First-principles data

When holes in chalcopyrite LiGaTe2 (space group I-42d) is calculated with r²SCAN + spin-orbit coupling, the highest power factor over relaxation time (300 K) is 6.4 ×10¹⁰ W/(m K² s), the highest power factor over relaxation time (600 K) is 21 ×10¹⁰ W/(m K² s) and the highest power factor over relaxation time (900 K) is 35 ×10¹⁰ W/(m K² s). When holes in monoclinic Bi2Te2S (space group P2_1/m) is calculated with r²SCAN + spin-orbit coupling (remark: The undoped crystal's own electrons and holes change the coefficient by 10 μV/K or more up to 10¹⁹ per cm³ at 300 K, up to 10²⁰ at 600 K and up to 10²¹ at 900 K, and the second set's often at heavier doping and lower temperature too. Those values, of which some even have their sign reversed, hang on the gap, and on giving electrons and holes the same relaxation time. r2SCAN usually makes a gap too narrow. HSE06 gives these bands a gap of 0.18 eV), the Seebeck coefficient at 600 K (doping 1e+18 per cm³) is -159 μV/K, the Seebeck coefficient at 600 K (doping 1e+19 per cm³) is -145 μV/K, the Seebeck coefficient at 600 K (doping 1e+20 per cm³) is 58 μV/K and the Seebeck coefficient at 600 K (doping 1e+21 per cm³) is 108 μV/K. When La2InGaO6 (space group P21/c) (at 600 K) is calculated with r²SCAN, the lattice thermal conductivity (a) is 2.5 W/(m K), the lattice thermal conductivity (b) is 2.1 W/(m K) and the lattice thermal conductivity (c) is 2.5 W/(m K). When orthorhombic lanthanum magnesium oxide La2MgO4 (space group Cmce) is calculated with r²SCAN (remark: has imaginary modes), the most imaginary phonon frequency is -56 cm-1, the highest phonon frequency is 703 cm-1 and the highest longitudinal phonon frequency at gamma is 703 cm-1. When electrons in orthorhombic potassium palladium selenide K2PdSe2 (space group Immm) is calculated with HSE06 + spin-orbit coupling, the Seebeck coefficient at 900 K (doping 1e+18 per cm³) is -706 μV/K, the Seebeck coefficient at 900 K (doping 1e+19 per cm³) is -508 μV/K, the Seebeck coefficient at 900 K (doping 1e+20 per cm³) is -310 μV/K and the Seebeck coefficient at 900 K (doping 1e+21 per cm³) is -118 μV/K. We ran HSE06 + spin-orbit coupling on electrons in titanite-type CaGe2O5 (space group C2/c) and found that its Seebeck coefficient at 300 K (doping 1e+18 per cm³) is -360 μV/K, its Seebeck coefficient at 300 K (doping 1e+19 per cm³) is -174 μV/K and its Seebeck coefficient at 300 K (doping 1e+20 per cm³) is -50 μV/K. We ran HSE06 + spin-orbit coupling on electrons in monoclinic Sr2SiSe2S2 (space group P2_1/m) and found that its Seebeck coefficient at 600 K (doping 1e+18 per cm³) is -580 μV/K, its Seebeck coefficient at 600 K (doping 1e+19 per cm³) is -383 μV/K, its Seebeck coefficient at 600 K (doping 1e+20 per cm³) is -194 μV/K and its Seebeck coefficient at 600 K (doping 1e+21 per cm³) is -82 μV/K. When Ba3Ge6O9N4 (space group P3) is calculated with r²SCAN, the rms displacement along one axis at 298 K (Ba) is 0.098 Å, the rms displacement along one axis at 298 K (Ge) is 0.073 Å, the rms displacement along one axis at 298 K (O) is 0.106 Å and the rms displacement along one axis at 298 K (N) is 0.100 Å. When tetragonal tungsten digermanide (space group I4/mmm) (T/K = 600) is calculated with r²SCAN, the frequency below which heat is carried (50%) is 112 cm-1 and the frequency below which heat is carried (90%) is 196 cm-1. When triclinic InPSe3S (space group P1) is calculated with r²SCAN+rVV10 and r²SCAN, the largest shear thickness coupling k2 is 1.3 %, the largest clamped film e31f is 0.24 C/m² and the largest harvesting figure is 0.62 GPa. We ran r²SCAN + spin-orbit coupling on tetragonal Ca4BiAsO (space group I4mm) and found that its undoped carriers of each sign (600 K) is 8.4e+14 per cm³ and its undoped carriers of each sign (900 K) is 5.4e+16 per cm³. We ran r²SCAN+U on triclinic zinc nickel oxide ZnNi9O10 (space group P-1) and found that its highest phonon frequency is 569 cm-1, its highest longitudinal phonon frequency at gamma is 569 cm-1, its mean phonon frequency is 319 cm-1, its Debye temperature of the mean phonon frequency is 613 K, its widest phonon gap is 0 cm-1 and its zero point energy is 59.4 meV/atom. When triclinic PZT 75/25 (space group P1) is calculated with r²SCAN, the refractive indices for light polarised (at θ = 72° from z and φ = −95° from x) is 2.352, the refractive indices for light polarised (at θ = 23° from z and φ = 126° from x) is 2.426 and the refractive indices for light polarised (at θ = 76° from z and φ = −1° from x) is 2.431. We ran r²SCAN on triclinic magnesium tantalum oxide Mg2Ta2O7 (space group P-1) (T/K = 300) and found that its lattice thermal conductivity within one 100 nm grain (a) is 3.0 W/(m K), its lattice thermal conductivity within one 100 nm grain (b) is 3.3 W/(m K) and its lattice thermal conductivity within one 100 nm grain (c) is 3.1 W/(m K). We ran r²SCAN+rVV10 on Cs4Pa3US12 (space group Im-3m) (at 600 K) and found that its median free path (heat carriers) is 6.8 nm, its median speed (heat carriers) is 2.4 km/s and its median lifetime (heat carriers) is 2.8 ps. When electrons in orthorhombic tantala (space group Pbam) is calculated with r²SCAN + spin-orbit coupling, the Seebeck coefficient at 600 K (doping 1e+18 per cm³) is -618 μV/K, the Seebeck coefficient at 600 K (doping 1e+19 per cm³) is -421 μV/K, the Seebeck coefficient at 600 K (doping 1e+20 per cm³) is -234 μV/K and the Seebeck coefficient at 600 K (doping 1e+21 per cm³) is -96 μV/K. We ran r²SCAN+rVV10 on rhombohedral Ge3As2Te6 (space group R3m) (remark: without LO-TO splitting) and found that its top optical phonon is 203 cm⁻¹. When electrons in ThTi2O6 (space group C2/c) is calculated with HSE06 + spin-orbit coupling, the Seebeck coefficient at 300 K (doping 1e+18 per cm³) is -747 μV/K, the Seebeck coefficient at 300 K (doping 1e+19 per cm³) is -548 μV/K, the Seebeck coefficient at 300 K (doping 1e+20 per cm³) is -352 μV/K and the Seebeck coefficient at 300 K (doping 1e+21 per cm³) is -166 μV/K. When BaPtSb (space group P-6m2) is calculated with r²SCAN, the electron phonon coupling lambda is 0.67, the three lowest branches share of lambda is 66 %, the superconducting temperature is 1.8 K, the superconducting temperature anisotropic is 1.9 K, the superconducting temperature by McMillan's formula is 2.0 K and the superconducting temperature by Allen and Dynes formula is 2.1 K. When it is measured, the superconducting temperature is 1.64 K (by heat capacity, on single crystals). We ran r²SCAN+rVV10 on trigonal WMoSe3S (space group P3m1) (remark: without LO-TO splitting) and found that its top optical phonon is 423 cm⁻¹. We ran r²SCAN on orthorhombic strontium lanthanum oxide SrLa2O4 (space group Pnma) and found that its electronic permittivity is 4.17, its ionic permittivity is 24.7, its refractive index is 2.04, its birefringence is 0.040, its reflectance below the gap is 0.117 and its electronic polarisability is 14.3 Å³ per formula unit. We ran PBEsol + spin-orbit coupling on cubic platinum antimonide Pt7Sb (space group Fm-3m) and found that its electron phonon coupling lambda is 0.46, its three lowest branches share of lambda is 31 %, its superconducting temperature is 0.44 K, its superconducting temperature anisotropic is 0.50 K, its superconducting temperature by McMillan's formula is 0.52 K and its superconducting temperature by Allen and Dynes formula is 0.53 K. We ran r²SCAN+U on triclinic Ti3O5F (space group P-1) (remark: without LO-TO splitting) and found that its top optical phonon is 795 cm⁻¹. We ran r²SCAN on tetragonal silver copper aluminum sulfide AgCuAl2S4 (space group I-42m) (T/K = 600) and found that its frequency below which heat is carried in 100 nm grains (50%) is 116 cm-1 and its frequency below which heat is carried in 100 nm grains (90%) is 245 cm-1. We ran r²SCAN on orthorhombic thallium cobalt uranium sulfide TlCoUS3 (space group Cmcm) (T/K = 300) and found that its median free path (heat carriers) is 5.9 nm, its median speed (heat carriers) is 1.5 km/s and its median lifetime (heat carriers) is 3.9 ps. When monoclinic RhSbO4 (space group P2_1/c) (T/K = 600) is calculated with r²SCAN, the lattice thermal conductivity is 9.4 W/(m K), the isotopically pure lattice thermal conductivity is 9.4 W/(m K), the lattice thermal conductivity in 100 nm grains is 7.4 W/(m K), the lattice thermal diffusivity is 2.8 mm²/s, the isochoric heat capacity is 3.36 MJ/(m³ K) and the heat capacity weighted anharmonic linewidth percent of frequency is 2.2. We ran r²SCAN on Ba3Ta4O12 (space group Im-3m) and found that its rms displacement along one axis at 0 K (Ba) is 0.033 Å, its rms displacement along one axis at 0 K (Ta) is 0.025 Å and its rms displacement along one axis at 0 K (O) is 0.054 Å. When SrCuScSeS2 (space group Cmcm) is calculated with r²SCAN, the electron Frohlich coupling is 1.90, the electron polaron binding is 60 meV, the electron polaron mass is 1.3 m_e, the hole Frohlich coupling is 1.71, the hole polaron binding is 54 meV and the hole polaron mass is 0.95 m_e. When orthorhombic BaGa2Te2Se2 (space group Cccm) is calculated with r²SCAN and r²SCAN+rVV10, the highest polar longitudinal frequency is 259 cm-1. When monoclinic MgAl2TeO6 (space group C2/c) (T/K = 300) is calculated with r²SCAN, the lattice thermal conductivity is 9.4 W/(m K), the isotopically pure lattice thermal conductivity is 9.5 W/(m K), the lattice thermal conductivity in 100 nm grains is 5.6 W/(m K), the lattice thermal diffusivity is 3.7 mm²/s, the isochoric heat capacity is 2.54 MJ/(m³ K) and the heat capacity weighted anharmonic linewidth percent of frequency is 1.4. We ran r²SCAN + spin-orbit coupling on electrons in monoclinic Ca4SiN4 (space group P2_1/c) and found that its highest power factor over relaxation time (300 K) is 2.9 ×10¹⁰ W/(m K² s), its highest power factor over relaxation time (600 K) is 7.4 ×10¹⁰ W/(m K² s) and its highest power factor over relaxation time (900 K) is 11 ×10¹⁰ W/(m K² s). We ran HSE on triclinic C2H5N3NaO4PS (space group P-1) and found that its electronic permittivity is 2.62, its refractive index is 1.62, its birefringence is 0.227, its reflectance below the gap is 0.056 and its electronic polarisability is 15.8 Å³ per formula unit.